Relaxed structures from a DFT study of Re on Hf's site in HfO2 (Pca21)

They can include metastable forms and reference structures, such as a clean host or a free molecule. Learned potentials proposed many of the starting structures, and made any amorphous part.

A periodic cell (Hf31O64Re, charge -5), relaxed in r2SCAN with forces of up to 0.31 eV/Å left:
96
Lattice="10.4923 0 0 5.2462 -10.0601 0 5.2462 0 -10.1175" pbc="T T T"
Hf 13.293 -6.197 -10.092
Hf 18.522 -6.17 -10.079
Hf 15.925 -3.845 -10.112
Hf 8.061 -1.17 -10.113
Hf 13.268 -1.216 -10.095
O 14.533 -9.887 -8.911
O 19.673 -9.943 -8.887
O 14.517 -4.845 -8.857
O 11.838 -0.237 -8.914
O 11.869 -5.253 -8.837
O 17.115 -5.23 -8.816
O 9.235 -4.794 -8.833
O 6.71 -0.292 -8.78
O 16.414 -7.919 -8.353
O 13.792 -7.18 -8.259
O 5.924 -2.867 -8.296
O 11.186 -2.883 -8.327
O 8.58 -2.203 -8.262
O 13.815 -2.226 -8.306
O 8.513 -7.155 -8.237
O 11.133 -7.927 -7.764
Hf 18.219 -8.932 -7.714
Hf 5.088 -1.098 -7.664
Hf 12.868 -8.887 -7.628
Hf 15.557 -6.224 -7.597
Hf 12.915 -3.871 -7.579
Hf 10.299 -1.191 -7.634
Hf 10.229 -6.218 -7.502
Hf 7.667 -3.868 -7.539
O 14.33 -9.882 -6.41
O 9.099 -9.844 -6.38
O 14.301 -4.846 -6.36
O 11.739 -0.228 -6.409
O 6.382 -5.216 -6.296
O 11.667 -5.212 -6.292
O 9.005 -4.86 -6.271
O 6.465 -0.207 -6.301
O 17.695 -7.918 -5.973
O 15.02 -7.208 -5.837
O 12.418 -2.859 -5.776
O 7.168 -2.824 -5.785
O 4.545 -2.165 -5.8
O 9.81 -2.164 -5.791
O 12.512 -7.933 -5.585
O 9.747 -7.142 -5.587
Hf 15.967 -8.888 -5.19
Hf 10.707 -8.851 -5.085
Hf 13.334 -1.15 -5.078
Hf 8.048 -1.133 -5.082
Hf 13.312 -6.164 -5.047
Hf 5.408 -3.835 -5.014
Hf 10.644 -3.84 -5.006
Hf 7.901 -6.344 -4.903
O 9.376 -9.928 -3.905
O 14.544 -9.804 -3.905
O 14.468 -4.742 -3.85
O 11.9 -0.13 -3.886
O 6.206 -7.555 -3.764
O 11.896 -5.22 -3.784
O 6.748 -5.021 -3.829
O 9.311 -4.844 -3.76
O 6.717 -0.169 -3.792
O 8.594 -2.169 -3.31
O 11.187 -7.901 -3.189
O 13.806 -7.097 -3.234
O 5.952 -2.789 -3.23
O 11.227 -2.841 -3.245
O 3.312 -2.136 -3.242
O 8.552 -7.158 -3.079
Hf 13.021 -8.84 -2.537
Hf 10.321 -6.208 -2.515
Hf 12.967 -3.851 -2.539
Hf 7.733 -3.818 -2.529
Hf 5.072 -1.108 -2.548
Hf 10.317 -1.058 -2.518
Hf 7.446 -8.83 -2.404
Hf 5.084 -6.54 -2.331
O 14.156 -10.03 -1.342
O 9.104 -9.825 -1.31
O 6.5 -5.288 -1.279
O 11.714 -5.232 -1.261
O 3.851 -4.841 -1.281
O 9.102 -4.814 -1.258
O 1.396 -0.478 -1.315
O 6.429 -0.186 -1.286
Re 5.397 -8.825 -0.951
O 12.462 -7.899 -0.699
O 9.831 -7.149 -0.657
O 7.142 -2.907 -0.706
O 4.553 -2.188 -0.714
O 9.79 -2.196 -0.715
O 1.975 -2.95 -0.639
O 7.253 -7.947 -0.429
O 4.539 -7.043 -0.425
Hf 10.645 -8.898 -0.057
Hf 5.395 -3.925 -0.037

A periodic cell (Hf31O64Re, charge -4, atomic moments summing to 0.9 μB), relaxed in r2SCAN with forces of up to 0.19 eV/Å left:
96
Lattice="10.4923 0 0 5.2462 -10.0601 0 5.2462 0 -10.1175" pbc="T T T"
Hf 13.299 -6.173 -10.084
Hf 18.529 -6.184 -10.097
Hf 15.923 -3.833 -10.103
Hf 8.06 -1.171 -10.094
Hf 13.29 -1.19 -10.101
O 14.535 -9.887 -8.9
O 19.678 -9.946 -8.873
O 11.842 -0.235 -8.918
O 11.875 -5.251 -8.825
O 17.126 -5.235 -8.817
O 9.247 -4.815 -8.837
O 14.523 -4.848 -8.845
O 6.72 -0.285 -8.765
O 16.422 -7.914 -8.358
O 8.545 -7.178 -8.288
O 13.794 -7.197 -8.282
O 5.933 -2.869 -8.294
O 11.189 -2.885 -8.305
O 8.588 -2.215 -8.26
O 13.818 -2.232 -8.316
O 11.147 -7.926 -7.767
Hf 18.222 -8.932 -7.715
Hf 5.09 -1.103 -7.662
Hf 12.877 -8.893 -7.601
Hf 15.558 -6.23 -7.595
Hf 12.923 -3.871 -7.565
Hf 10.304 -1.19 -7.625
Hf 10.24 -6.218 -7.492
Hf 7.675 -3.878 -7.542
O 14.334 -9.893 -6.396
O 9.1 -9.848 -6.371
O 11.74 -0.229 -6.404
O 6.386 -5.225 -6.284
O 11.674 -5.228 -6.277
O 9.009 -4.863 -6.272
O 14.301 -4.848 -6.332
O 6.463 -0.22 -6.295
O 17.691 -7.912 -5.981
O 15.007 -7.224 -5.848
O 12.414 -2.865 -5.768
O 7.165 -2.843 -5.769
O 4.538 -2.17 -5.799
O 9.804 -2.172 -5.777
O 12.501 -7.955 -5.565
O 9.737 -7.149 -5.599
Hf 15.964 -8.888 -5.182
Hf 10.676 -8.865 -5.099
Hf 13.323 -1.157 -5.084
Hf 8.049 -1.147 -5.083
Hf 13.313 -6.193 -5.034
Hf 5.407 -3.835 -5.019
Hf 10.648 -3.849 -5.006
Hf 7.899 -6.339 -4.908
O 9.336 -9.921 -3.886
O 14.524 -9.793 -3.888
O 11.884 -0.141 -3.881
O 6.205 -7.548 -3.771
O 11.916 -5.223 -3.768
O 6.72 -5.051 -3.783
O 9.303 -4.833 -3.754
O 14.53 -4.839 -3.807
O 6.674 -0.187 -3.803
O 3.32 -2.167 -3.259
O 8.585 -2.143 -3.286
O 11.165 -7.902 -3.198
O 13.839 -7.169 -3.211
O 5.948 -2.797 -3.229
O 11.218 -2.837 -3.238
O 8.562 -7.164 -3.097
Hf 12.93 -8.872 -2.58
Hf 10.312 -6.199 -2.508
Hf 7.729 -3.801 -2.517
Hf 12.951 -3.846 -2.517
Hf 5.055 -1.121 -2.544
Hf 10.321 -1.049 -2.533
Hf 7.492 -8.844 -2.436
Hf 5.107 -6.37 -2.428
O 14.19 -9.944 -1.328
O 9.099 -9.822 -1.302
O 6.49 -5.25 -1.257
O 11.708 -5.226 -1.252
O 3.856 -4.81 -1.271
O 1.399 -0.48 -1.291
O 6.437 -0.184 -1.3
O 9.097 -4.806 -1.249
Re 5.445 -8.822 -0.94
O 12.435 -7.894 -0.723
O 9.817 -7.149 -0.662
O 7.148 -2.883 -0.699
O 4.553 -2.171 -0.71
O 9.792 -2.175 -0.727
O 4.524 -7.062 -0.588
O 1.97 -2.946 -0.641
O 7.231 -7.898 -0.525
Hf 10.645 -8.893 -0.052
Hf 5.399 -3.891 -0.008

A periodic cell (Hf63O128Re, charge -5), relaxed in r2SCAN:
192
Lattice="0 10.0601 10.1175 0 10.0601 -10.1175 -10.4923 10.0601 0" pbc="T T T"
O -6.46 15.268 -8.85
O -1.337 10.206 -8.82
O -3.879 14.921 -8.825
O -9.021 19.82 -8.771
O -7.125 17.903 -8.278
O -2.003 13.004 -8.158
Hf -0.149 8.971 -7.658
Hf -2.763 11.213 -7.627
Hf -5.461 13.907 -7.551
Hf -8.061 16.254 -7.556
O -1.386 10.291 -6.316
O -4.069 14.909 -6.313
O -6.716 15.236 -6.297
O -9.273 19.919 -6.295
O -0.696 7.914 -5.768
O -3.308 12.228 -5.751
O -8.568 17.29 -5.795
O -3.342 17.274 -5.777
O -5.945 17.951 -5.767
O -5.976 12.9 -5.743
O -0.687 13.007 -5.636
O -8.475 22.237 -5.585
Hf -2.412 8.892 -5.076
Hf -5.054 11.226 -5.077
Hf -2.461 13.927 -5.054
Hf -7.708 18.965 -5.077
Hf -10.291 21.333 -5.093
Hf -5.106 16.249 -5.044
Hf -10.323 16.271 -5.029
Hf -7.817 13.789 -4.925
O -1.29 5.322 -3.876
O -6.373 10.167 -3.895
O -8.977 15.096 -3.863
O -3.791 9.889 -3.813
O -1.187 10.279 -3.809
O -3.813 14.929 -3.79
O -6.411 15.26 -3.772
O -1.204 15.304 -3.794
O -9.075 19.942 -3.797
O -3.825 19.939 -3.806
O -6.451 20.33 -3.811
O -9.075 24.973 -3.783
O -7.162 17.964 -3.257
O -1.912 17.958 -3.297
O -1.933 7.93 -3.229
O -4.54 12.226 -3.249
O -1.944 12.954 -3.214
O -9.79 17.308 -3.227
O -4.546 17.275 -3.246
O -9.808 22.29 -3.2
O -7.161 23.016 -3.208
O -7.146 12.933 -3.141
Hf -2.76 6.182 -2.56
Hf -8.045 21.311 -2.556
Hf -5.419 8.916 -2.549
Hf -0.174 8.903 -2.544
Hf -2.782 11.239 -2.549
Hf -5.415 13.906 -2.512
Hf -0.178 13.937 -2.539
Hf -8.02 16.27 -2.53
Hf -2.776 16.304 -2.541
Hf -5.408 18.977 -2.545
Hf -8.284 11.289 -2.406
Hf -0.177 3.49 -2.318
O -1.412 5.218 -1.288
O -4.004 9.859 -1.286
O -6.592 10.299 -1.3
O -1.411 10.253 -1.283
O -9.236 14.836 -1.293
O -4.02 14.905 -1.271
O -6.632 15.302 -1.255
O -1.416 15.286 -1.284
O -9.283 19.931 -1.292
O -4.102 19.965 -1.273
O -1.592 20.171 -1.301
O -6.691 20.305 -1.295
O -9.291 24.95 -1.265
Re -10.339 11.302 -0.933
O -3.32 7.192 -0.712
O -5.939 7.889 -0.741
O -0.698 7.883 -0.709
O -3.328 12.226 -0.735
O -0.712 12.924 -0.738
O -5.904 12.967 -0.651
O -8.592 17.237 -0.712
O -3.344 17.259 -0.731
O -5.959 17.944 -0.734
O -0.701 17.936 -0.701
O -8.562 22.288 -0.723
O -3.296 22.308 -0.697
O -5.938 22.986 -0.738
O -8.514 27.243 -0.647
O -0.711 3.028 -0.377
O -8.473 12.174 -0.441
Hf -5.08 6.213 0.001
Hf -7.674 8.912 0.017
Hf -2.449 8.877 -0.016
Hf -5.083 11.221 -0.032
Hf -7.69 13.912 0.037
Hf -2.455 13.926 -0.029
Hf -10.337 16.195 -0.049
Hf -5.077 16.253 -0.015
Hf -7.706 18.927 -0.036
Hf -10.328 21.296 -0.038
Hf -5.075 21.309 -0.014
Hf -7.691 23.992 -0.016
Hf -10.303 26.356 0.015
Hf -2.465 3.896 0.059
Hf -2.465 18.932 0.06
O -3.823 9.887 1.244
O -6.43 10.235 1.243
O -1.204 10.246 1.223
O -1.208 15.257 1.227
O -9.098 19.904 1.205
O -3.899 19.915 1.249
O -6.472 20.292 1.207
O -1.26 5.293 1.267
O -9.11 14.883 1.27
O -3.837 14.899 1.252
O -6.459 15.296 1.277
O -9.07 24.936 1.268
O -9.803 22.28 1.74
O -7.144 22.953 1.745
O -4.534 7.225 1.798
O -1.943 7.909 1.816
O -4.558 12.229 1.82
O -1.934 12.911 1.756
O -9.801 17.242 1.794
O -4.545 17.265 1.793
O -7.177 17.945 1.79
O -1.903 17.898 1.818
O -4.555 22.287 1.817
O -9.807 27.302 1.827
O -7.174 12.953 1.896
O -9.825 12.193 2.311
Hf -8.039 21.271 2.434
Hf -2.808 6.215 2.541
Hf -5.43 8.893 2.533
Hf -0.183 8.87 2.489
Hf -8.111 11.223 2.5
Hf -2.799 11.251 2.517
Hf -5.429 13.91 2.54
Hf -0.17 13.914 2.502
Hf -8.064 16.263 2.532
Hf -2.797 16.256 2.524
Hf -5.429 18.952 2.507
Hf -0.207 3.842 2.559
O -1.419 10.229 3.727
O -1.427 15.272 3.736
O -9.273 19.917 3.718
O -6.661 20.306 3.727
O -1.435 5.243 3.806
O -4.038 9.883 3.781
O -6.658 10.253 3.772
O -9.287 14.916 3.811
O -4.045 14.921 3.789
O -6.664 15.293 3.793
O -4.015 19.924 3.767
O -9.351 24.962 3.793
O -8.56 22.296 4.116
O -0.763 12.883 4.23
O -0.699 7.893 4.311
O -3.331 12.249 4.326
O -8.566 17.279 4.329
O -3.322 17.268 4.333
O -5.949 17.945 4.303
O -5.919 12.956 4.381
Hf -2.425 13.962 5.044
Hf -10.283 21.301 4.962
Hf -2.442 8.906 5.052
Hf -5.055 11.25 5.061
Hf -7.692 13.931 5.076
Hf -10.311 16.304 5.09
Hf -5.078 16.284 5.061
Hf -7.685 18.983 5.059
O -1.225 10.312 6.226
O -9.091 19.992 6.237
O -3.858 14.901 6.31
O -6.458 15.298 6.321
O -9.533 22.632 6.353
O -1.933 12.993 6.832
O -4.531 12.241 6.871
O -9.761 17.294 6.869
O -4.528 17.278 6.851
O -7.156 17.947 6.853
Hf -0.18 9.025 7.633
Hf -2.721 11.277 7.601
Hf -5.404 13.932 7.576
Hf -8.06 16.305 7.608
O -4.036 14.916 8.849
O -6.647 15.28 8.844
O -9.077 19.658 8.81

A periodic cell (Hf63O128Re, charge -4, atomic moments summing to 0.9 μB), relaxed in r2SCAN:
192
Lattice="0 10.0601 10.1175 0 10.0601 -10.1175 -10.4923 10.0601 0" pbc="T T T"
O -1.334 10.201 -8.812
O -3.866 14.913 -8.835
O -6.457 15.265 -8.848
O -9.008 19.825 -8.756
O -7.123 17.895 -8.268
O -1.971 12.976 -8.221
Hf -0.149 8.969 -7.652
Hf -2.761 11.21 -7.63
Hf -5.46 13.901 -7.553
Hf -8.06 16.248 -7.551
O -1.387 10.289 -6.311
O -4.07 14.907 -6.316
O -6.716 15.232 -6.296
O -9.277 19.918 -6.283
O -0.701 7.906 -5.774
O -3.312 12.234 -5.764
O -8.571 17.274 -5.775
O -3.344 17.269 -5.779
O -5.951 17.948 -5.761
O -5.978 12.896 -5.748
O -0.694 12.996 -5.647
O -8.486 22.24 -5.589
Hf -2.417 8.893 -5.077
Hf -5.057 11.226 -5.075
Hf -7.714 18.963 -5.071
Hf -10.298 21.328 -5.079
Hf -2.465 13.924 -5.046
Hf -5.108 16.246 -5.045
Hf -10.325 16.274 -5.03
Hf -7.817 13.791 -4.932
O -6.396 10.182 -3.877
O -1.218 5.215 -3.821
O -3.799 9.882 -3.809
O -1.196 10.27 -3.801
O -3.821 14.928 -3.788
O -9.01 15.058 -3.814
O -6.427 15.267 -3.771
O -1.207 15.307 -3.786
O -9.081 19.941 -3.789
O -3.849 19.93 -3.816
O -6.46 20.329 -3.808
O -9.075 24.978 -3.774
O -4.536 12.23 -3.253
O -7.169 17.967 -3.25
O -1.917 17.973 -3.285
O -1.917 7.898 -3.249
O -7.129 12.923 -3.164
O -1.943 12.952 -3.214
O -9.789 17.304 -3.227
O -4.55 17.273 -3.244
O -9.811 22.292 -3.197
O -7.166 23.015 -3.207
Hf -2.771 6.191 -2.543
Hf -5.421 8.913 -2.543
Hf -0.171 8.905 -2.538
Hf -2.788 11.24 -2.543
Hf -5.413 13.911 -2.514
Hf -0.181 13.938 -2.53
Hf -8.023 16.278 -2.523
Hf -2.781 16.306 -2.533
Hf -5.424 18.964 -2.542
Hf -8.05 21.312 -2.549
Hf -0.154 3.665 -2.426
Hf -8.223 11.268 -2.439
O -1.408 5.252 -1.272
O -4.011 9.863 -1.281
O -6.597 10.3 -1.29
O -1.415 10.253 -1.28
O -9.251 14.871 -1.273
O -4.021 14.912 -1.267
O -6.636 15.305 -1.253
O -1.418 15.294 -1.272
O -9.284 19.935 -1.286
O -4.091 19.961 -1.286
O -6.687 20.309 -1.29
O -1.559 20.253 -1.293
O -9.297 24.953 -1.256
Re -10.289 11.298 -0.929
O -3.322 7.199 -0.72
O -5.938 7.886 -0.737
O -0.697 7.898 -0.704
O -3.329 12.231 -0.73
O -0.714 12.926 -0.732
O -5.908 12.967 -0.659
O -8.588 17.25 -0.707
O -3.342 17.271 -0.726
O -5.959 17.948 -0.73
O -0.701 17.957 -0.712
O -8.566 22.29 -0.719
O -3.328 22.309 -0.724
O -5.948 22.986 -0.737
O -0.739 2.993 -0.575
O -8.496 12.231 -0.554
O -8.517 27.239 -0.639
Hf -2.46 3.878 0.037
Hf -5.08 6.207 0.006
Hf -7.67 8.899 0.033
Hf -2.452 8.884 -0.011
Hf -5.081 11.227 -0.022
Hf -7.68 13.937 0.037
Hf -2.454 13.927 -0.021
Hf -10.338 16.228 -0.022
Hf -5.068 16.264 -0.008
Hf -7.704 18.935 -0.027
Hf -2.445 18.953 0.049
Hf -10.33 21.299 -0.033
Hf -5.079 21.31 -0.011
Hf -7.697 23.991 -0.009
Hf -10.31 26.362 0.021
O -3.821 9.885 1.249
O -6.424 10.229 1.25
O -1.208 10.248 1.23
O -1.208 15.258 1.245
O -9.101 19.904 1.212
O -3.897 19.913 1.242
O -6.472 20.292 1.216
O -1.245 5.265 1.266
O -9.102 14.887 1.278
O -3.836 14.901 1.257
O -6.458 15.297 1.277
O -9.072 24.937 1.279
O -9.803 22.282 1.745
O -7.145 22.951 1.748
O -4.53 7.218 1.797
O -1.936 7.897 1.812
O -4.553 12.229 1.827
O -1.935 12.911 1.766
O -9.8 17.246 1.807
O -4.546 17.26 1.805
O -7.176 17.946 1.797
O -1.904 17.895 1.805
O -4.55 22.286 1.812
O -9.804 27.305 1.831
O -7.168 12.937 1.86
O -9.808 12.21 2.276
Hf -8.038 21.27 2.44
Hf -2.805 6.204 2.537
Hf -5.426 8.883 2.536
Hf -0.184 8.876 2.495
Hf -8.107 11.225 2.517
Hf -2.797 11.247 2.519
Hf -5.43 13.912 2.538
Hf -0.171 13.91 2.509
Hf -8.059 16.265 2.541
Hf -2.794 16.256 2.53
Hf -5.427 18.95 2.511
Hf -0.2 3.845 2.574
O -1.422 10.222 3.734
O -9.273 19.916 3.725
O -6.658 20.303 3.735
O -1.439 5.237 3.81
O -4.041 9.877 3.78
O -6.657 10.248 3.78
O -9.285 14.915 3.821
O -4.045 14.906 3.796
O -6.665 15.288 3.794
O -1.433 15.273 3.77
O -4.014 19.922 3.768
O -9.351 24.958 3.811
O -8.56 22.293 4.12
O -0.767 12.877 4.234
O -0.703 7.89 4.319
O -3.336 12.232 4.339
O -8.567 17.276 4.336
O -3.323 17.264 4.338
O -5.949 17.942 4.312
O -5.933 12.946 4.364
Hf -2.443 8.892 5.045
Hf -5.083 11.238 5.039
Hf -10.286 21.302 4.968
Hf -7.694 13.931 5.084
Hf -2.429 13.931 5.053
Hf -10.311 16.3 5.097
Hf -5.072 16.279 5.061
Hf -7.685 18.975 5.055
O -1.237 10.319 6.24
O -9.102 19.984 6.24
O -3.831 14.9 6.318
O -6.447 15.292 6.322
O -9.529 22.633 6.352
O -4.551 12.24 6.856
O -1.911 12.923 6.855
O -9.765 17.301 6.873
O -4.531 17.273 6.857
O -7.157 17.948 6.856
Hf -0.175 9.025 7.615
Hf -2.811 11.24 7.559
Hf -5.413 13.934 7.586
Hf -8.061 16.306 7.616
O -6.649 15.279 8.846
O -9.071 19.651 8.83
O -4.037 14.916 8.851

A periodic cell (Hf31O64Re, charge -5), relaxed in r2SCAN with forces of up to 0.25 eV/Å left:
96
Lattice="10.4923 0 0 5.2462 -10.0601 0 5.2462 0 -10.1175" pbc="T T T"
Hf 15.85 -8.865 -10.111
Hf 15.911 -3.914 -10.111
Hf 10.636 -3.822 -10.089
Hf 13.273 -1.143 -10.084
Hf 18.917 -6.415 -9.971
Hf 13.057 -6.28 -10.013
Re 10.755 -7.84 -9.75
O 14.476 -9.861 -8.875
O 17.179 -5.261 -8.897
O 11.827 -0.2 -8.869
O 19.662 -9.821 -8.841
O 11.955 -5.009 -8.82
O 9.271 -4.754 -8.806
O 14.534 -4.844 -8.838
O 6.686 -0.3 -8.763
O 16.389 -7.933 -8.261
O 5.951 -2.877 -8.277
O 11.237 -2.785 -8.293
O 8.593 -2.188 -8.314
O 13.866 -2.149 -8.287
O 13.752 -7.174 -8.231
O 8.471 -7.117 -7.985
O 11.064 -8.1 -7.766
Hf 12.903 -8.924 -7.571
Hf 18.189 -8.941 -7.59
Hf 10.367 -6.196 -7.568
Hf 15.601 -6.186 -7.629
Hf 7.691 -3.874 -7.619
Hf 13.007 -3.801 -7.554
Hf 10.284 -1.171 -7.61
Hf 5.1 -1.073 -7.644
O 11.732 -0.22 -6.373
O 9.116 -9.862 -6.304
O 14.322 -9.894 -6.347
O 6.479 -5.233 -6.34
O 11.761 -5.194 -6.332
O 9.108 -4.819 -6.304
O 14.394 -4.802 -6.321
O 6.476 -0.234 -6.241
O 15.075 -7.197 -5.862
O 7.212 -7.939 -5.772
O 7.207 -2.867 -5.776
O 12.443 -2.848 -5.752
O 4.574 -2.179 -5.787
O 9.83 -2.168 -5.785
O 12.495 -7.917 -5.676
O 9.875 -7.134 -5.621
Hf 15.912 -8.9 -5.137
Hf 8.077 -6.238 -5.078
Hf 13.356 -6.184 -5.075
Hf 10.749 -8.85 -5.008
Hf 5.464 -3.858 -5.039
Hf 10.692 -3.856 -5.027
Hf 8.062 -1.171 -5.008
Hf 13.355 -1.188 -5.048
O 11.944 -0.189 -3.877
O 9.342 -9.895 -3.796
O 14.628 -9.898 -3.833
O 6.768 -5.174 -3.821
O 11.979 -5.189 -3.833
O 9.341 -4.862 -3.772
O 14.622 -4.849 -3.763
O 6.749 -0.135 -3.733
O 5.965 -7.873 -3.489
O 13.835 -7.192 -3.412
O 8.576 -7.247 -3.288
O 5.984 -2.786 -3.286
O 8.629 -2.235 -3.311
O 11.23 -2.85 -3.244
O 3.346 -2.188 -3.24
O 11.214 -7.869 -3.149
Hf 7.61 -8.917 -2.589
Hf 10.247 -6.22 -2.471
Hf 7.721 -3.851 -2.507
Hf 12.963 -3.908 -2.49
Hf 10.336 -1.163 -2.464
Hf 5.109 -1.142 -2.506
Hf 13.051 -8.747 -2.381
Hf 5.174 -6.342 -2.403
O 11.573 -5.133 -1.37
O 1.318 -0.275 -1.361
O 8.859 -0.127 -1.437
O 9.028 -9.802 -1.269
O 14.699 -7.71 -1.288
O 6.381 -5.01 -1.316
O 6.845 -7.535 -1.225
O 3.819 -4.955 -1.23
O 8.986 -4.86 -1.246
O 6.352 -0.112 -1.234
O 9.637 -7.221 -0.677
O 1.951 -2.899 -0.685
O 7.133 -2.767 -0.739
O 4.511 -2.153 -0.735
O 9.812 -2.233 -0.688
O 12.342 -7.849 -0.583
Hf 2.709 -1.123 -0.034

A periodic cell (Hf31O64Re, charge -4, net moment 1 μB), relaxed in HSE06:
96
Lattice="10.4923 0 0 5.2462 -10.0601 0 5.2462 0 -10.1175" pbc="T T T"
Hf 13.291 -6.182 -10.089
Hf 18.529 -6.186 -10.098
Hf 15.919 -3.834 -10.106
Hf 8.053 -1.167 -10.092
Hf 13.293 -1.183 -10.103
O 14.53 -9.886 -8.897
O 19.676 -9.943 -8.874
O 11.836 -0.236 -8.915
O 11.866 -5.254 -8.825
O 17.119 -5.235 -8.822
O 9.242 -4.814 -8.837
O 14.513 -4.847 -8.846
O 6.717 -0.286 -8.764
O 16.421 -7.92 -8.356
O 8.539 -7.167 -8.283
O 13.792 -7.19 -8.279
O 5.931 -2.876 -8.292
O 11.188 -2.892 -8.305
O 8.589 -2.21 -8.26
O 13.817 -2.226 -8.314
O 11.14 -7.936 -7.761
Hf 18.229 -8.932 -7.718
Hf 5.092 -1.099 -7.667
Hf 12.876 -8.895 -7.604
Hf 15.561 -6.227 -7.599
Hf 12.926 -3.873 -7.57
Hf 10.308 -1.19 -7.625
Hf 10.247 -6.222 -7.495
Hf 7.678 -3.88 -7.544
O 14.343 -9.892 -6.395
O 9.106 -9.848 -6.37
O 11.748 -0.229 -6.404
O 6.395 -5.225 -6.287
O 11.686 -5.23 -6.278
O 9.02 -4.86 -6.272
O 14.311 -4.846 -6.332
O 6.47 -0.222 -6.295
O 17.691 -7.916 -5.984
O 15.007 -7.219 -5.848
O 12.414 -2.871 -5.768
O 7.165 -2.85 -5.767
O 4.539 -2.163 -5.8
O 9.805 -2.165 -5.775
O 12.506 -7.963 -5.568
O 9.74 -7.14 -5.595
Hf 15.961 -8.889 -5.18
Hf 10.673 -8.865 -5.101
Hf 13.32 -1.155 -5.086
Hf 8.045 -1.147 -5.083
Hf 13.311 -6.192 -5.036
Hf 10.644 -3.851 -5.009
Hf 5.404 -3.836 -5.02
Hf 7.895 -6.334 -4.91
O 9.322 -9.912 -3.883
O 14.514 -9.795 -3.89
O 11.877 -0.143 -3.884
O 6.219 -7.544 -3.781
O 11.907 -5.223 -3.77
O 6.711 -5.051 -3.782
O 9.295 -4.832 -3.754
O 14.52 -4.838 -3.808
O 6.663 -0.187 -3.803
O 3.321 -2.164 -3.261
O 8.586 -2.136 -3.283
O 11.165 -7.908 -3.197
O 13.834 -7.163 -3.211
O 5.947 -2.801 -3.227
O 11.218 -2.841 -3.237
O 8.563 -7.158 -3.093
Hf 12.938 -8.875 -2.579
Hf 10.316 -6.198 -2.51
Hf 7.73 -3.803 -2.519
Hf 12.955 -3.848 -2.52
Hf 5.056 -1.119 -2.547
Hf 10.328 -1.04 -2.532
Hf 7.494 -8.842 -2.438
Hf 5.112 -6.386 -2.423
O 14.203 -9.936 -1.321
O 9.104 -9.824 -1.3
O 6.497 -5.252 -1.256
O 11.715 -5.225 -1.253
O 3.863 -4.819 -1.271
O 1.395 -0.463 -1.28
O 6.448 -0.187 -1.299
O 9.103 -4.807 -1.249
Re 5.44 -8.819 -0.94
O 12.431 -7.897 -0.722
O 9.817 -7.145 -0.659
O 7.151 -2.89 -0.696
O 4.554 -2.167 -0.71
O 9.791 -2.171 -0.728
O 4.523 -7.075 -0.581
O 1.971 -2.947 -0.643
O 7.22 -7.91 -0.522
Hf 10.644 -8.895 -0.053
Hf 5.398 -3.893 -0.011

A periodic cell (Hf31O64Re, charge -5), relaxed in HSE06:
96
Lattice="10.4923 0 0 5.2462 -10.0601 0 5.2462 0 -10.1175" pbc="T T T"
Hf 13.283 -6.204 -10.098
Hf 18.524 -6.173 -10.08
Hf 15.92 -3.846 -10.115
Hf 8.054 -1.168 -10.112
Hf 13.27 -1.21 -10.096
O 14.528 -9.886 -8.908
O 19.671 -9.939 -8.888
O 14.505 -4.844 -8.861
O 11.832 -0.237 -8.911
O 11.859 -5.256 -8.838
O 17.108 -5.23 -8.82
O 9.23 -4.792 -8.834
O 6.707 -0.293 -8.778
O 16.412 -7.925 -8.35
O 13.789 -7.174 -8.259
O 5.922 -2.875 -8.295
O 11.187 -2.889 -8.327
O 8.581 -2.197 -8.263
O 13.813 -2.221 -8.304
O 8.505 -7.142 -8.229
O 11.124 -7.941 -7.758
Hf 18.227 -8.932 -7.716
Hf 5.089 -1.094 -7.669
Hf 12.867 -8.889 -7.629
Hf 15.558 -6.221 -7.601
Hf 12.917 -3.874 -7.582
Hf 10.303 -1.192 -7.633
Hf 10.238 -6.222 -7.507
Hf 7.67 -3.868 -7.542
O 14.34 -9.88 -6.41
O 9.106 -9.843 -6.377
O 14.313 -4.844 -6.363
O 11.747 -0.228 -6.409
O 6.394 -5.219 -6.3
O 11.679 -5.215 -6.295
O 9.018 -4.856 -6.273
O 6.473 -0.21 -6.3
O 17.696 -7.922 -5.973
O 15.021 -7.203 -5.838
O 12.418 -2.865 -5.776
O 7.168 -2.83 -5.784
O 4.545 -2.157 -5.801
O 9.811 -2.159 -5.789
O 12.518 -7.941 -5.589
O 9.752 -7.133 -5.581
Hf 15.966 -8.889 -5.186
Hf 10.706 -8.851 -5.086
Hf 13.31 -6.162 -5.052
Hf 8.046 -1.133 -5.082
Hf 13.33 -1.148 -5.079
Hf 5.405 -3.836 -5.017
Hf 10.641 -3.844 -5.011
Hf 7.9 -6.337 -4.904
O 9.363 -9.921 -3.902
O 14.534 -9.806 -3.907
O 14.457 -4.738 -3.854
O 11.893 -0.133 -3.887
O 6.218 -7.549 -3.774
O 11.887 -5.221 -3.786
O 6.738 -5.02 -3.829
O 9.302 -4.843 -3.761
O 6.708 -0.17 -3.791
O 8.597 -2.163 -3.305
O 11.189 -7.908 -3.184
O 13.801 -7.088 -3.233
O 5.951 -2.793 -3.23
O 11.225 -2.844 -3.244
O 3.312 -2.131 -3.241
O 8.554 -7.154 -3.073
Hf 5.073 -1.104 -2.552
Hf 13.034 -8.841 -2.534
Hf 10.324 -6.208 -2.519
Hf 12.968 -3.853 -2.544
Hf 7.734 -3.821 -2.533
Hf 10.326 -1.045 -2.517
Hf 7.446 -8.832 -2.408
Hf 5.088 -6.558 -2.326
O 14.168 -10.024 -1.333
O 9.107 -9.827 -1.308
O 6.506 -5.289 -1.28
O 11.721 -5.231 -1.262
O 3.859 -4.849 -1.283
O 9.107 -4.816 -1.258
O 1.391 -0.464 -1.301
O 6.439 -0.188 -1.285
Re 5.39 -8.823 -0.955
O 12.461 -7.902 -0.694
O 9.83 -7.146 -0.653
O 7.146 -2.913 -0.704
O 4.554 -2.183 -0.714
O 9.788 -2.193 -0.717
O 1.976 -2.953 -0.64
O 7.24 -7.96 -0.427
O 4.543 -7.047 -0.408
Hf 10.644 -8.901 -0.058
Hf 5.394 -3.926 -0.04
